Computed values

[r2SCAN+rVV10] LaYO4 (No. 11): calculated density = 5.79 g/cm³, E_compound − E_competing phases = 93 meV per atom, E_coh per atom = 6.46 eV per atom
[HSE06] cubic perovskite lead titanate: theoretical band gap = 2.7 eV
[HSE06] α-alumina: theoretical band gap = 8.1 eV [experimental value: band gap = 8.8 eV]
[HSEsol] SnMg31Te24S8 (No. 8): theoretical band gap = 1.9 eV
[DD-r2SCANH with spin-orbit coupling] BeGe20Si10N40 (Pm): theoretical band gap = 4.7 eV
[EOM-CCSD] fluorite-type magnesium fluoride: F-centre mean absorption energy ⟨E_abs⟩ (EOM-CCSD) = 4.58 eV, photon energy hν of the lowest F-centre band component (EOM-CCSD) = 4.58 eV, energy splitting ΔE of the F center's optical absorption band in EOM-CCSD = 0.00 eV
[HSE06] MoSm6O12 (No. 148) (remark: 4f levels left out): theoretical smallest direct gap = 3.76 eV
[HSE06] NaCdAlF6 (P6322): theoretical band gap = 7.3 eV
[LDA] Pd16Hf5ScSi7 (No. 107): elastic shear modulus = 79 GPa, Young's modulus (Y) = 210 GPa
[r2SCAN+U] Ti9Al2Ni4O25 (No. 4): maximum local magnetic moment = 1.67 μB, Js = 0.00 T, energy advantage of parallel spin alignment over the best alternative arrangement = -2 meV per magnetic atom
[r2SCAN+rVV10] Be6KI13 (No. 148), (21-31) surface: E_surf = 0.3 J/m^2
[r2SCAN] Hg12Mg17 (No. 217), (100) surface: E_surf = 0.6 J/m^2
[r2SCAN] Nb6CoGa3 (Amm2): theoretical band gap = 0.0 eV
[r2SCAN+rVV10] HfY2Ca2Si3O13 (No. 2): E_compound − E_competing phases = 8 meV per atom
[r2SCAN] MoLi4O5 (No. 2), (10-1) surface: E_surf = 0.7 J/m^2
[r2SCAN] LiNi2O4 (Fd-3m): V/N = 9 Å³/atom